Computed values

Experiment gives Ni (Fm-3m) a volume of 10.94 Å³/atom (293 K, diffraction). Within HSEsol, gamma-nickel is found to have a volume of 10 Å³ per atom.

Measurements on PtSb2 (Pa-3) find a volume of 22.28 Å³/atom (diffraction). pyrite-type PtSb2 (space group Pa-3) was studied in SCAN, where its volume equals 22 Å³ per atom.

As measured, CuAl2O4 (Fd-3m) has a volume of 9.33 Å³/atom (diffraction). CuAl2O4 (space group Fd-3m) was studied in PET-OMATPES (a learned potential that was trained on r²SCAN), at its own relaxed structure and not DFT's, where its volume equals 9 Å³ per atom.

As measured, TiF3 (R-3c) has a volume of 14.53 Å³/atom (diffraction). Within optB88-vdW, rhombohedral titanous fluoride is found to have a volume of 14 Å³ per atom.

In experiments on CuP2 (P21/c), the volume is 16.14 Å³/atom (diffraction). copper diphosphide (space group P21/c) was studied in PBE, where its volume equals 16 Å³ per atom.

Within AM05, LuAu2 (space group I4/mmm) is found to have a volume of 19 Å³ per atom.

Within OFR2, magnesium dibromide (space group P-3m1) is found to have a volume of 26 Å³ per atom.

Measurements on FeSO4·H2O (C2/c) find a volume of 10.12 Å³/atom (298 K, diffraction). Within r²SCAN+U, at 300 K with vibrations, szomolnokite (FeSO4·H2O) is found to have a volume of 10 Å³ per atom.